Simulation summary

| Compound | Symmetry | System | expt. | Functional | Result |
|---|---|---|---|---|---|
| AuCu2 | P-3m1 | - | - | PET-OMAD-S (machine-learned potential) | cell volume per atom 14 Å³ per atom |
| CdI2-type SnSe2 | - | - | volume 25.73 Å³/atom (diffraction) | PET-MAD-S 1.6+D3(BJ) (machine-learned potential) | cell volume per atom 26 Å³ per atom |
| Ca2MnNiO5 | Ima2, orthorhombic | - | - | DFT-r2SCAN | max. atomic spin moment ms 2.980 μB |
| RbAgF3 | Pm-3m, cubic | initially I4/mcm | - | DFT (LDA) | bulk modulus 82 GPa |